{"formula": "PbSrHf2O6", "sg": "Fm-3m", "xc": "PBEsol", "cell volume per atom [Å^3/atom]": 13.9}
{"formula": "simple cubic elemental bismuth", "sg": "No. 221", "xc": "PET-MAD-S 1.6 (machine-learned potential)", "cell volume per atom [Å^3/atom]": 34.5, "observed": "Bi (R-3m): volume 35.07 Å³/atom (78 K, diffraction)"}
{"formula": "Sc2O2Te", "sg": "No. 139", "xc": "PBE", "cell volume per atom [Å^3/atom]": 16.4}
{"formula": "Ni2Ge", "sg": "P63/mmc", "xc": "PET-MAD-S 1.6 (machine-learned potential)", "cell volume per atom [Å^3/atom]": 11.5}